Calculated properties

crystal	space group	system	functional	remark	result	expt.
hexagonal HfZr5N6	P-6m2, #187	(10-10) plane strained biaxially by +2%	r2SCAN meta-GGA	-	lattice constant c 16.77 Å; density 8.063 g/cm³; mean distance to the nearest neighbour 2.280 Å; shortest distance from Zr to its first shell of neighbours 2.286 Å; longest distance from Zr to its first shell of neighbours 2.343 Å; strain normal to the (10-10) plane -1.029 %	-
hexagonal SbNbC2	P63mc, #186	-	GGA-PBE	doubtful	lattice constant c 16.03 Å	-
rhombohedral KLaTe2	R-3m, #166	[1-100] axis strained uniaxially by +1%	GGA-PBE	-	lattice constant c 24.59 Å; density 4.512 g/cm³; mean distance to the nearest neighbour 3.338 Å; shortest distance from K to its first shell of neighbours 3.593 Å; longest distance from K to its first shell of neighbours 3.602 Å; mean transverse strain -0.284 %	unstrained KLaTe2 (R-3m): a = 4.666, c = 24.411 Å (diffraction)
MgZnO2	P4/mmm	-1% uniaxial strain along [100]	DFT-LDA	-	lattice constant c 4.205 Å; density 5.495 g/cm³; mean distance to the nearest neighbour 2.091 Å; shortest distance from Mg to its first shell of neighbours 2.091 Å; longest distance from Mg to its first shell of neighbours 2.102 Å; mean transverse strain 0.261 %	-